Computed values

Task: estimate the HSE06+D3 result for Cd2AuGaTe4 (#121).
Answer: computed minimum direct band gap 1.02 eV, computed band gap in the presence of spin-orbit coupling 0.79 eV, density ρ 6.72 g/cm³ and formation energy ΔEcp relative to the most competing phases 33 meV/atom

Q: What does HSE06 give for MnTiN2 (#122)?
A: The computed minimum direct band gap is 2.63 eV.

Q: What does HSE06 give for MgGe3Te4 (#166)?
A: The computed minimum direct band gap is 0.92 eV.

Task: estimate the HSE06 result for MgZn3S4 (I-42m).
Answer: computed minimum direct band gap 3.67 eV
Measurements on Zn0.75Mg0.25S (alloy, P63mc) find a band gap of 3.95 eV (film, 300 K, optical transmission).

Q: What does HSE06 give for Y2GaSbO7 (Imma)?
A: The computed minimum direct band gap is 4.35 eV.

Q: What does HSE06 give for La2(SeO3)3 (#9)?
A: The computed minimum direct band gap is 5.62 eV.

Q: What does HSE06 give for NaPa3O8 (#221)?
A: The computed minimum direct band gap is 4.28 eV, the density ρ is 9.29 g/cm³ and the formation energy ΔEcp relative to the most competing phases is 15 meV/atom.

Q: What does HSE06 give for half-Heusler ScPtSb?
A: The computed minimum direct band gap is 1.37 eV, the computed band gap in the presence of spin-orbit coupling is 0.79 eV, the density ρ is 9.44 g/cm³ and the formation energy ΔEcp relative to the most competing phases is -299 meV/atom.

Q: What does HSE06 give for WP6F18 (#148)?
A: The computed minimum direct band gap is 5.50 eV.

Q: What does r2SCAN give for Th3P4-type Th3As4?
A: The computed minimum direct band gap is 0.62 eV.
Experiment gives Th3As4 (I-43d) a band gap of 0.43 eV (experimental value quoted from the Gmelin handbook).

Task: estimate the HSE06+D3 result for NbReS4 (Pmma).
Answer: computed minimum direct band gap 1.90 eV, density ρ 6.62 g/cm³ and formation energy ΔEcp relative to the most competing phases -90 meV/atom
When NbReS4 (alloy, P-6m2) is measured, the optical gap is 1.03 eV (1 layer, FTIR absorption onset).

Task: estimate the r2SCAN+U result for W3O8 (P21).
Answer: computed minimum direct band gap 1.33 eV and computed band gap in the presence of spin-orbit coupling 1.32 eV

Task: estimate the HSE06 result for Na3PdH5 (P4/mbm).
Answer: computed minimum direct band gap 3.40 eV

Q: What does HSEsol give for MgSeO4 (#74)?
A: The computed minimum direct band gap is 5.33 eV, the density ρ is 4.12 g/cm³ and the formation energy ΔEcp relative to the most competing phases is 68 meV/atom.

Q: What does HSE06 give for In6MoO12 (#148)?
A: The computed minimum direct band gap is 3.72 eV.

Task: estimate the HSE06 result for CaYPS (#160).
Answer: computed minimum direct band gap 1.94 eV

Task: estimate the HSE06 result for Ba3Tb4O9 (R32) (remark: 4f levels left out).
Answer: computed minimum direct band gap 4.69 eV

Q: What does r2SCANh give for PbZrO3 (Amm2)?
A: The computed minimum direct band gap is 4.01 eV, the computed band gap in the presence of spin-orbit coupling is 3.45 eV, the density ρ is 7.89 g/cm³ and the formation energy ΔEcp relative to the most competing phases is 47 meV/atom.
Measurements on PbZrO3 (Pbam) find a density of 8.3 g/cm³.

Q: What does r2SCAN give for AgCdInSiP2S2 (#113)?
A: The computed minimum direct band gap is 1.56 eV.

Q: What does HSE06 give for Al3Ge10P3 (#25)?
A: The computed minimum direct band gap is 0.96 eV and the computed band gap in the presence of spin-orbit coupling is 0.82 eV.

Task: estimate the HSE06 result for GdYO2Se (#156).
Answer: computed minimum direct band gap 3.38 eV

Task: estimate the HSE06 result for In4S3 (#62).
Answer: computed minimum direct band gap 1.92 eV

Task: estimate the HSE06 result for CaBi2Ta2O9 (#12).
Answer: computed minimum direct band gap 4.13 eV

Q: What does HSE06 give for Ca2La(O2)2F3 (#63)?
A: The computed minimum direct band gap is 5.75 eV.

Q: What does r2SCANh give for LiVS2 (#164)?
A: The computed minimum direct band gap is 1.37 eV, the density ρ is 3.17 g/cm³ and the formation energy ΔEcp relative to the most competing phases is -46 meV/atom.

Task: estimate the HSE06+D3 result for BaCu2O4 (#65).
Answer: computed minimum direct band gap 3.05 eV, computed band gap in the presence of spin-orbit coupling 2.70 eV, density ρ 5.17 g/cm³ and formation energy ΔEcp relative to the most competing phases 25 meV/atom

Q: What does HSE06 give for LaAuO2 (R-3m)?
A: The computed minimum direct band gap is 3.82 eV.

Task: estimate the HSE06 result for Cu2Ti5Nb4O21 (C2).
Answer: computed minimum direct band gap 2.33 eV, computed band gap in the presence of spin-orbit coupling 2.18 eV, density ρ 4.42 g/cm³ and formation energy ΔEcp relative to the most competing phases 81 meV/atom

Task: estimate the HSE06 result for KTlAl2O4 (#61).
Answer: computed minimum direct band gap 4.09 eV

Q: What does HSE06 give for La3Au3As4 (#220)?
A: The computed minimum direct band gap is 1.19 eV and the computed band gap in the presence of spin-orbit coupling is 1.05 eV.

Task: estimate the HSE06 result for Ba2MgH2O2 (#139).
Answer: computed minimum direct band gap 4.32 eV, density ρ 4.72 g/cm³ and formation energy ΔEcp relative to the most competing phases 11 meV/atom

Q: What does HSE06 give for InF3 (#63)?
A: The computed minimum direct band gap is 6.47 eV.
In experiments on InF3 (R-3c), the band gap is 8.2 eV.